Calculated properties

HISS predicts that a lead atom occupying an indium lattice site (PbIn) (site 3 of 3) in NiIn6 (space group P4/mmm, #123) (1 out of 24) has a DOS within ~0.4 eV of E_F of 0.389 states/eV per atom.
vdW-DF3-opt2 gives WMn2 (space group P6_3/mmc, #194) a DOS within ~0.4 eV of E_F of 1.272 states/eV per atom.
WC gives the (110) surface of MnAl4 (space group I4/m) (8.8 Å film) a calculated bandgap of 0.00 eV.
r2SCAN meta-GGA gives CaCdPH (space group P6_3mc, #186) an electron effective mass of 0.47 m₀.
r2SCAN-L predicts that a neutral Ru vacancy (14-fold site) in Ta4WRu3 (space group I4/mmm) (32-atom cell) has a DOS within ~0.4 eV of E_F of 0.751 states/eV per atom.
BEEF-vdW gives HfGeO4 (space group I4_1/a, #88) a calculated largest gap near E_F of 4.146 eV and a calculated highest occupied to lowest unoccupied eigenvalue gap of 4.146 eV.
HSE06 hybrid DFT gives As substituting for Te (next to 4 Cd) in Mg3Cd3Se4Te2 (space group P3m1) (1 in 8) (remark: doubtful: it includes the strain energy of another functional's geometry) a ΔE_sub of 1.61 eV.
r2SCAN meta-GGA predicts that a neutral Zn vacancy (site 1 of 2) in CaAu6Zn6 (space group C2/m) (26-atom cell) has an average outward displacement of the defect's nearest neighbors of -0.036 Å and a largest displacement of a host atom of 0.146 Å.
HSE06+D3(BJ) predicts that a two-dimensional crystal of At2Br (space group C2, #5) (layer count 1) has an electron effective mass of 5.61 m₀.
r2SCAN meta-GGA gives a neutral arsenic-on-antimony antisite defect (AsSb) in B4PAs2Sb (space group Pmm2, #25) (32-atom supercell, referenced to the pure elements) an E_f of -1.18 eV.
PET-OMat-S (machine-learned potential) predicts that KLiPdCl6 (space group P312) has a Voigt–Reuss–Hill shear modulus of 6.61 GPa, a VRH Young's modulus of 17.16 GPa, a second-order elastic constant C11 of 26.85 GPa, a second-order elastic constant C12 of 10.42 GPa, a second-order elastic constant C13 of 8.84 GPa and a second-order elastic constant C33 of 19.51 GPa.
DFT (PBEsol) predicts that S substituting for O (3-fold site) in BaSi4O9 (space group P-6c2) (1 in 18) has a ΔE_sub of 4.07 eV.
PBEsol+D3(BJ) predicts that a neutral mercury vacancy defect (VHg) (site 1 of 4) in BeHg2Te3 (space group P3m1, #156) (36-atom supercell, referenced to the pure elements) (remark: doubtful: it includes the strain energy of another functional's geometry) has an E_f of 1.28 eV.
rev-vdW-DF2 gives a sheet of CaTlSCl (space group R3m) (2 layers) an average nearest-neighbor distance of 2.809 Å, a geometric thickness (center to center of the outermost atoms) of 12.80 Å and a mean layer spacing of 8.003 Å.
r2SCAN meta-GGA gives In substituting for Ga (site 2 of 5) in Ba2CuGa7 (space group Cmm2) (1 in 21) (remark: doubtful) a DOS within ~0.4 eV of E_F of 0.331 states/eV per atom.
AK13 predicts that a neutral phosphorus interstitial (P_i) in Ga4Al3P3As4 (space group R3m, #160) (supercell of 42 atoms) has a calculated highest occupied to lowest unoccupied eigenvalue gap of 0.000 eV.
DFT (PBEsol) gives a silver atom occupying a zinc lattice site (AgZn) in Zr5ZnSn3 (space group P6_3/mcm, #193) (1 out of 4) a DOS within ~0.4 eV of E_F of 0.722 states/eV per atom.
DFT-LDA predicts that a silicon atom occupying a gallium lattice site (SiGa) (site 1 of 2) in Cu11Ga3 (space group Pm, #6) (1 out of 6) has a DOS within ~0.4 eV of E_F of 0.290 states/eV per atom.
rVV10 gives a sheet of InTe (space group R-3m) (1 layer) a conduction band minimum below the vacuum level of 4.33 eV.
When InAs (wurtzite, P63mc) is measured, the band gap is 0.44 eV (nanostructure, 300 K, polarized photocurrent spectroscopy). HISS gives a chromium atom occupying an indium lattice site (CrIn) in WZ InAs (1 out of 18) (remark: doubtful) a calculated largest gap near E_F of 0.595 eV and a calculated highest occupied to lowest unoccupied eigenvalue gap of 0.595 eV.
HSE06 hybrid DFT predicts that a neutral cesium-on-rubidium antisite defect (CsRb) in CsRbAuP (space group Ama2, #40) (32-atom supercell, referenced to the pure elements) (remark: doubtful: it includes the strain energy of another functional's geometry) has an E_f of 0.00 eV.
r2SCAN+rVV10 gives a neutral copper interstitial (Cu_i) in SrCuNiF6 (space group C2, #5) (supercell of 27 atoms) a total spin magnetic moment of the cell of 8 μB and a maximum spin magnetic moment on a single atom of 1.746 μB.
DFT (PBEsol) gives a neutral interstitial oxygen atom (O_i) in TaRuPt2 (space group P4/mmm, #123) (supercell of 32 atoms) a DOS within ~0.4 eV of E_F of 0.573 states/eV per atom.
HSE06 hybrid DFT gives an arsenic atom occupying a selenium lattice site (AsSe) (site 1 of 2) in Cd4SSe3 (space group Pmn2_1, #31) (1 out of 12) (remark: doubtful: it includes the strain energy of another functional's geometry) a ΔE_sub of 2.68 eV.
As measured, bulk Sr3SiO (Pnma) has a band gap of 0.84 eV (powder, diffuse reflectance). HSE06 hybrid DFT gives the (100) face of orthorhombic inverse perovskite Sr3SiO (slab thickness = 14.1 Å) a calculated minimum direct energy gap of 0.423 eV.
HSEsol+SOC predicts that CoNiB2 (space group C2/m, #12) has a DOS within ~0.4 eV of E_F of 0.256 states/eV per atom.
PET-OMat-S (machine-learned potential) predicts that a lead atom occupying a silver lattice site (PbAg) in CaYAgCu (space group F-43m, #216) (1 out of 8) has a ΔE_sub of -0.45 eV.
HISS predicts that a (100) film of CuGa2AsTe2 (about 10 Å thick (on the ordered crystal's own axes), with Sb for the outermost As) has a conduction band minimum below the vacuum level of 3.97 eV.
HSE06 hybrid DFT gives a two-dimensional crystal of Ca2HgI4 (space group R-3m, #166) (2 ML) an E_vac − E_VBM of 6.41 eV.
r2SCAN+rVV10 gives a tin atom occupying a tantalum lattice site (SnTa) (site 2 of 2) in 6R-TaS2 (1 out of 8) a DOS within ~0.4 eV of E_F of 0.412 states/eV per atom.
DFT (PBEsol) predicts that a (001) film of RhSb (about 10 Å thick, with Ge for the outermost Sb) (remark: doubtful) has a DOS within ~0.2 eV of E_F of 0.505 states/eV per atom.
r2SCAN meta-GGA gives the (010) surface of KTlCu2Cl4 (space group I222) (14.7 Å film) an average nearest-neighbor distance of 2.380 Å, a slab thickness d between the centres of the outermost atoms of 14.18 Å and a shortest nearest-neighbor distance of 2.111 Å.